DFT results

Q: What does DFT-r2SCAN give for orthorhombic SrGa2O4 (space group Pnma, #62)?
A: The atomic volume is 11 Å3/atom.
In the lab, SrGa2O4 (P21/c) shows a volume of 14.42 Å³/atom (diffraction).

Task: estimate the DFT-PBEsol result for trigonal Pd3Cu2Ag (space group P-3m1, #164).
Answer: DOS near EF (about ±0.4 eV) 1.079 states/eV per atom, shear modulus (VRH average) 41.14 GPa, Hill-averaged Young's modulus 114.3 GPa, max. Γ phonon freq. (computed cell) 237.1 cm^-1, ΔE_mix vs. Pm-3m PdCu and Pm-3m PdAg 35.78 meV/atom and Voigt-Reuss-Hill Poisson ratio ν_VRH 0.389

Q: What does DFT-HSE06 give for rhombohedral Y2In2AlN5 (space group R-3m, #166)?
A: The atomic volume is 12 Å3/atom.

Q: What does GW (G0W0 from r2SCAN) give for monoclinic Cs2Cd2SSe2 (space group C2/m, #12) (ε_biax = +2% in the (100) plane, all other strains zero)?
A: The theoretical Eg is 2.6 eV.

Q: What does PET-OMat-S (machine-learned potential) give for cubic CaCu4In (space group F-43m, #216)?
A: The softest optical mode frequency at q = 0 (negative if unstable) is 99.75 cm^-1.

Task: estimate the DFT-HSE06 result for wurtzite ZnSe (space group P6_3mc, #186).
Answer: theoretical Eg 2.5 eV
In the lab, ZnSe (P63mc) shows a band gap of 2.83 eV (wurtzite).

Task: estimate the DFT-PBEsol result for tetragonal AlGa2PSb2 (space group I-4m2, #119) (remark: without LO-TO splitting).
Answer: highest Γ-point phonon frequency 351 cm^-1

Q: What does DFT-HSE06 give for tetragonal BaMgO2 (space group P4/nmm, #129) (at 8 GPa)?
A: The relative volume variation is -6.683 %.

Q: What does DFT-PBEsol give for rhombohedral ZnSnF6 (space group R-3, #148) (remark: without LO-TO splitting)?
A: The highest Γ-point phonon frequency is 596 cm^-1.

Q: What does DFT-r2SCAN give for tetragonal PbTiO3 (under uniaxial strain of -1% in the [100] direction)?
A: The softest optical mode frequency at q = 0 (negative if unstable) is 99.41 cm^-1.

Task: estimate the DFT-r2SCAN result for orthorhombic KNaS (space group Pnma, #62).
Answer: softest optical mode frequency at q = 0 (negative if unstable) -91.65 cm^-1

Task: estimate the PET-OMAD-S (machine-learned potential) result for HfAgInSn (space group Pmmm).
Answer: bulk modulus B 93 GPa

Q: What does DFT-r2SCAN give for C40 CrSi2 (at 15 GPa)?
A: The softest optical mode frequency at q = 0 (negative if unstable) is 217.1 cm^-1, the mean κ_lat (T = 300 K) is 39.76 W/m-K, the lattice thermal conductivity perpendicular to the c axis at room temperature is 36.85 W/m-K, the c-axis lattice thermal conductivity at room temperature is 45.58 W/m-K and the Tr(κL)/3 at room temperature with zero isotopic mass variance is 42.77 W/m-K.
Experimentally, CrSi2 (P6222) at ambient pressure has a thermal conductivity of 10.6 W/(m K) (293 K), a thermal conductivity of 10.5 W/(m K) (single crystal, in the basal plane, 300 K, less the electrons' part) and a thermal conductivity of 14.5 W/(m K) (single crystal, along c, 300 K, less the electrons' part).

Task: estimate the mTASK result for BAl2P2As (space group I-4m2) (remark: doubtful).
Answer: conduction-band effective mass 0.34 mₑ

Q: What does M06-SX give for tetragonal BaMn2PAs (space group I4mm, #107)?
A: The theoretical Eg is 0.0 eV.

Q: What does DFT-r2SCAN give for tetragonal Mg2GeSiN4 (space group I-4, #82)?
A: The conduction-band effective mass is 0.35 mₑ.

Q: What does DFT-PBEsol give for rhombohedral KIrSe2 (space group R-3m, #166)?
A: The θD from the mean sound velocity is 256.1 K.

Q: What does DFT-r2SCAN give for BaAg2Sn3 (space group P6/mmm)?
A: The atomic volume is 27 Å3/atom.

Task: estimate the DFT-HSE06 result for hexagonal MoVP (space group P-62m, #189).
Answer: DOS near EF (about ±0.2 eV) 0.483 states/eV per atom

Task: estimate the DFT-PBEsol result for monoclinic Mg2Sc2MoWO8 (space group C2/m, #12) (remark: not the ground state; doubtful: a reported test of magnetic order or of stability may not show what is said of it).
Answer: net magnetization 0.0 μB/atom

Task: estimate the PET-OMat-S (machine-learned potential) result for hexagonal FeIr3 (space group P6_3/mmc, #194) (remark: not the ground state).
Answer: max. Γ phonon freq. (computed cell) 214.3 cm^-1

Task: estimate the DFT-PBEsol result for cubic VRuFe4 (space group F-43m, #216) (lattice parameters set to TaRuFe4 values) (remark: doubtful; without LO-TO splitting).
Answer: highest Γ-point phonon frequency 390 cm^-1

Q: What does rVV10 give for Sc2Co3Ga (space group R-3m)?
A: The DOS near EF (about ±0.2 eV) is 1.266 states/eV per atom.

Q: What does DFT-PBEsol give for CaHfNi2 (space group P4/mmm)?
A: The bulk modulus B is 86 GPa.

Task: estimate the DFT-r2SCAN result for orthorhombic FrLiCdTeSe (space group C222_1, #20).
Answer: atomic volume 33 Å3/atom

Task: estimate the WC result for trigonal Cd6Se3Te2S (space group P31m, #157).
Answer: theoretical Eg 0.4 eV

Q: What does GW (G0W0 from PBEsol) give for rhombohedral Al2B3N5 (space group R3m, #160) (at 5 GPa)?
A: The theoretical Eg is 4.0 eV.

Q: What does DFT-PBEsol give for orthorhombic Mo2N (space group Pmmn, #59)?
A: The atomic volume is 12 Å3/atom.
Measurements on Mo2N (I41/amd) find a volume of 11.76 Å³/atom (diffraction).

Task: estimate the PET-OMAD-S (machine-learned potential) result for trigonal Sc5YN6 (space group P-3m1, #164).
Answer: E_form -2.0 eV/atom

Task: estimate the DFT (LDA) result for HfSnO4 (space group Cmmm) (at 2.5 GPa).
Answer: atomic volume 12 Å3/atom

Q: What does HISS give for monoclinic CoFI (space group P2_1/m, #11)?
A: The maximum site-projected spin moment is 2.656 Bohr magnetons.

Q: What does DD-r2SCANH give for tetragonal MgCdGe2P4 (space group I-4, #82)?
A: The theoretical Eg is 2.2 eV.